Calculated properties

formula	space group	system	functional	remark	result	experimental value
ordered Cd0.5Zn0.5Te (11-20)	R3m, No. 160	thickness t = 4.5 Å	HSE06@PBE	-	calculated Eg 2.82 eV	-
HfO2	P42/nmc	(100) surface, 5.3 Å film	GGA-PBEsol	-	specific surface energy 1.90 J/m2	-
rhombohedral BiFeO3	R3c	Mg substituting for Bi, 1 in 6	GGA-PBEsol	-	lattice constant a 5.452 Å; c-axis lattice parameter 13.53 Å; average distance from the impurity site to the 6 nearest atoms 2.181 Å; change in average atomic volume -4.122 %	-
Se1 Sn1 Ti1 (11-20)	P3m1, No. 156	thickness t = 6.7 Å	r²SCAN	-	specific surface energy 0.51 J/m2	-
chalcopyrite LiInSe2	I-42d	-	GGA-PBEsol	-	lattice constant a 5.950 Å; c-axis lattice parameter 11.68 Å; density 4.493 g/cm^3; mean NN distance 2.545 Å; min. internuclear distance 2.529 Å	a = 5.807, c = 11.81 Å (powder); LiInSe2 (orthorhombic, Pna21): density 4.47 g/cm³
CaCN2	R-3m	(11-20) surface, 3.7 Å film	revPBE	-	valence band maximum below the vacuum level 5.21 eV	-
Ir1 Mn3 (0001)	P63/mmc, No. 194	thickness t = 8.0 Å	RPBE	doubtful	electronic density of states near the Fermi level (within about 0.2 eV) 1.265 states/eV per atom	-
C5 Ta4 Zr1	Immm, No. 71	-	GGA-PBE	-	heat of formation -0.73 eV per atom	-
C1 F1 K1 O3 Sr1 (11-20)	P-6m2, No. 187	thickness t = 13.1 Å	r²SCAN	-	calculated Eg 4.27 eV	bulk C1 F1 K1 O3 Sr1 (P-6m2): optical gap 6.36 eV (single crystal, UV transmission cut-off wavelength)
HfSeTe	P-3m1	sheet, 4 layers	LDA	-	energy of cleavage 0.34 J/m2	-
trigonal lithium niobate	-	neutral native O interstitial (O(i)), 40 atoms per supercell, pure elements as reference	PW91	doubtful: it includes the strain energy of another functional's geometry	E_f 1.49 eV	-
Cd1 Hg1 S1 Te1	P-4m2, No. 115	-	BLYP+D3	-	calculated HOMO-LUMO gap 0.000 eV	-